AlInGa2N2As2 in Pmm2 by PBE+D3 -> D(E) averaged from about 0.4 eV below to about 0.4 eV above EF 0.145 states/eV per atom
Si4GeC3 in P-43m by vdW-DF2 (remark: doubtful) -> D(E) averaged from about 0.4 eV below to about 0.4 eV above EF 0.078 states/eV per atom
CsCl-type FeAl by MS2 -> D(E) averaged from about 0.2 eV below to about 0.2 eV above EF 1.040 states/eV per atom, Fermi-surface average of vF 3.268 10⁵ m/s, spin polarization around the Fermi energy -71.56 %, maximum local spin moment 0.572 Bohr magnetons [lab value: ordered moment 0 μB (for Fe)]
VOCl in Pmmn by PBE+D3(BJ) -> volume 16.1 Å³/atom [lab value: volume 16.44 Å³/atom (diffraction)]